Ti₃VSi₄ in No. 6 was studied in WC (remark: doubtful: it includes the strain energy of another functional's geometry), where its ΔHf equals -0.72 eV atom⁻¹.
Within HSE06@PBE, a two-dimensional structure of As₂Se₃ (on the lattice of As2S3) is found to have a calculated Eg of 1.83 eV.
Within PET-OMat-S (machine-learned potential), Mo₆BaS₈ in No. 148 is found to have an atomic volume of 20.2 Å³/atom. Experiment gives it a volume of 19.54 Å³/atom (177 K, diffraction).
AlBN₂ in No. 187 (at 6 GPa) was studied in PW91, where its electron band mass equals 0.53 m_0.
Ir₂Pd₂GeSi in No. 187 was studied in PBE, where its atomic volume equals 14.4 Å³/atom.
IrRu in No. 187 (-2% biaxial strain in the (0001) plane) was studied in RPBE, where its calculated Eg equals 0.00 eV.
SnGe in Pmma (at 6 GPa) was studied in LDA, where its atomic volume equals 25.4 Å³/atom.
Within WC, Zn₃S₂Se in No. 119 is found to have an atomic volume of 20.2 Å³/atom.
Within GFN1-xTB (tight binding), GaInP₂ in No. 156 (+1.2% biaxial strain in the (0001) plane) (remark: without LO-TO splitting) is found to have an ω_max(Γ) of 334 cm-1. Experiment gives unstrained GaInP2 (alloy, F-43m) a highest zone-centre phonon of 372 cm⁻¹ (infrared transmission).
NbTiCrN₃ in No. 156 was studied in PBEsol, where its atomic volume equals 9.4 Å³/atom.
Zn₄HgS₃Se₂ in No. 8 (-2% biaxial strain in the (0001) plane) was studied in Stillinger-Weber (force field), where its elastic strain energy equals 6.333 meV/atom and its ⟨σ∥⟩ (tension positive) equals -2.281 GPa.
Within LDA, RhIr in No. 123 (-2.25% biaxial strain in the (001) plane, other dimensions held) is found to have a DOS near EF (about ±0.2 eV) of 1.080 states/eV per atom and a ⟨vF⟩ of 6.270 10⁵ m/s.
Within PET-OMat-S (machine-learned potential), Ga₂Mn₃Lu₃Si in No. 174 (-1% biaxial strain in the (0001) plane) is found to have an atomic volume of 18.1 Å³/atom. When unstrained Ga2Mn3Lu3Si (P-62m) is measured, the volume is 18.78 Å³/atom (diffraction).
Mn₄CaO₈ in No. 166 (+0.5% biaxial strain in the (0001) plane) was studied in PBEsol, where its total magnetic moment per atom equals 0.77 μB per atom.
Within HSE06, chalcopyrite GaCuSe₂ (at 1 GPa) is found to have a calculated Eg of 1.22 eV. When GaCuSe2 (chalcopyrite, I-42d) at ambient pressure is measured, the band gap is 1.63 eV (298 K, one of two listed values).
Within PBE, Cu2SeP in R-3m is found to have an atomic volume of 15.8 Å³/atom.
Cs2AgInCl6 double perovskite in Fm-3m (at 0.5 GPa) was studied in PBE, where its softest optical mode frequency at q = 0 (negative if unstable) equals 32.79 cm-1 and its refractive index difference ne − no equals 0.000.
cubic AlBiO₃ (at 4 GPa) was studied in PBEsol, where its atomic volume equals 10.4 Å³/atom.
HfSiC₂ in No. 156 (+3% biaxial strain in the (0001) plane, other dimensions held) was studied in GLLB-SC, where its calculated Eg equals 1.67 eV.
NbMo2S3Se3 in P3m1 was studied in optB88-vdW, where its DOS near EF (about ±0.2 eV) equals 0.316 states/eV per atom.
Within PBE, Al₂NP in No. 187 is found to have an electron band mass of 0.13 m_0.
Within PBEsol, InNaTe₂ in No. 140 is found to have an electron band mass of 0.21 m_0.
Within r2SCAN, Ce3Sn in Pm-3m (remark: doubtful: it includes the strain energy of another functional's geometry) is found to have a ΔHf of -0.47 eV atom⁻¹.
Within PET-OMAD-S (machine-learned potential), Al3PAs2 in Cc is found to have an isotropic aggregate VP of 6.096 km s⁻¹, a transverse sound velocity vt of the polycrystalline aggregate of 3.377 km s⁻¹ and a Debye temperature ΘD from the average sound velocity of 399.6 K.
SnSiGe in No. 8 (+1.6% biaxial strain in the (100) plane) was studied in PBE, where its atomic volume equals 27.0 Å³/atom.
Within PBE, W₃H₈ in No. 65 is found to have a density of 10.17 g/cm3, a mean nearest-neighbour distance of 1.788 Å, a unit-cell parameter a of 5.404 Å, a lattice constant b of 9.773 Å, a lattice constant c of 3.460 Å and a mean distance between the H site and its first-shell neighbors of 1.811 Å.
Within rev-vdW-DF2, Mo₂S₂TeSe in No. 156 (-1% uniaxial strain along [11-20]) is found to have an elastic strain energy of 1.198 meV/atom and a σ (uniaxial, tension positive) of -1.808 GPa.
GeSi₂O₆ in No. 21 (+1% uniaxial strain along [010]) was studied in PBE, where its elastic strain energy equals 0.369 meV/atom and its σ (uniaxial, tension positive) equals 0.806 GPa.
Within PET-OMat-S (machine-learned potential), VNa₂F₆ in No. 12 is found to have a softest optical mode frequency at q = 0 (negative if unstable) of -70.85 cm-1.
Within PET-MAD-S 1.6 (machine-learned potential), B1 LiCl (+1% biaxial strain in the (001) plane) is found to have a softest optical mode frequency at q = 0 (negative if unstable) of 166.3 cm-1.
B2 AgMg (+1.5% biaxial strain in the (111) plane) was studied in r2SCAN, where its DOS near EF (about ±0.2 eV) equals 0.279 states/eV per atom, its ⟨vF⟩ equals 13.31 10⁵ m/s, its elastic strain energy equals 4.323 meV/atom and its ⟨σ∥⟩ (tension positive) equals 2.481 GPa.
Within PBEsol, Lu₂C₂O₇ in No. 12 (remark: without LO-TO splitting) is found to have an ω_max(Γ) of 1090 cm-1.